Computed values

Task: estimate the PBEsol+D3(BJ) result for β-tetraphosphorus pentasulfide (at 3 GPa).
Answer: computed minimum direct band gap 1.927 eV

Q: What does GW (G0W0 from LDA) give for rutile HfO2 [P42/mnm] (+3% uniaxial strain along [110], other dimensions held)?
A: The computed minimum direct band gap is 5.755 eV.
When unstrained HfO2 (phase not stated) is measured, the smallest direct gap is 5.9 eV.

Q: What does r2SCAN give for tetragonal zirconium silicate [P4/mmm]?
A: The computed minimum direct band gap is 0.432 eV.

Task: estimate the HSE06@PBE result for tetragonal calcium lanthanum sulfide [I-42d] (+1% biaxial strain in the (001) plane).
Answer: computed minimum direct band gap 3.314 eV
In experiments on unstrained CaLa2S4 (Th3P4 type, I-43d), the band gap is 2.7 eV (powder).

Q: What does PBEsol give for tetragonal Ba$_{2}$ZnGe$_{2}$O$_{7}$ [P-42$_{1}$m]?
A: The computed minimum direct band gap is 3.210 eV.

Task: estimate the HSE06@PBE result for trigonal PbSi$_{7}$C$_{8}$ [P3m1].
Answer: computed minimum direct band gap 1.689 eV

Task: estimate the PW91 result for cubic lead zirconate [Pm-3m].
Answer: computed minimum direct band gap 2.447 eV

Task: estimate the HSE06 result for cubic cadmium selenide [F-43m] (on the lattice of HgSe).
Answer: computed minimum direct band gap 1.106 eV
In experiments on unstrained CdSe (sphalerite, F-43m), the band gap is 1.7 eV (300 K, direct).

Q: What does GW (G0W0 from PBEsol) give for 4H-cadmium iodide?
A: The computed minimum direct band gap is 3.428 eV.
When CdI2 (P63mc) is measured, the smallest direct gap is 3.8 eV (at an unstated temperature, by optical reflectivity, on a single crystal).

Task: estimate the GW (G0W0 from PBE) result for rhombohedral LaYGeI$_{2}$ [R3m].
Answer: computed minimum direct band gap 0.786 eV

Task: estimate the GW (G0W0 from PBE) result for anatase (titanium dioxide).
Answer: computed minimum direct band gap 3.945 eV
Experiment gives TiO2 (I41/amd) a smallest direct gap of 3.98 eV (anatase, experiment quoted from earlier work).

Q: What does HSE06 give for tetragonal SrPbSnTiO$_{6}$ [I-4] (+0.75% biaxial strain in the (100) plane)?
A: The computed minimum direct band gap is 4.315 eV.